Computed values

tetragonal CuI in P4/nmm | r2SCAN+rVV10 | mean atomic volume: 26.1 Å³ per atom; vs experimental value: CuI (F-43m): volume 29.08 Å³/atom (diffraction)
tetragonal LiCo₂F₅ in I4₁/amd | r2SCAN+U | maximum altermagnetic spin splitting: 0.29 eV | mean altermagnetic band splitting: 0.052 eV | E(lowest non-altermagnetic order) − E(lowest altermagnetic order): 2.1 meV per magnetic atom
MnTaN2 in Cmcm | r²SCAN | site magnetic moment (max.): 3.35 μB | magnetization: 0.00 T | spin polarization ratio at the Fermi energy (absolute value): 0.0 % | energy of the lowest non-ferromagnetic order relative to the ferromagnetic state: -5.9 meV per magnetic atom
rhombohedral TlMnTe₂ in R-3m, double counting: fixed, kelvin: 600 | PBEsol+DMFT at 600 K with a fixed double counting, paramagnetic | DMFT gap in the paramagnetic phase: 0.0 eV | largest dynamically screened local magnetic moment along a single axis in the paramagnetic phase (DMFT): 4.0 μB | maximum root-mean-square z component of the instantaneous local moment in DMFT: 4.07 μB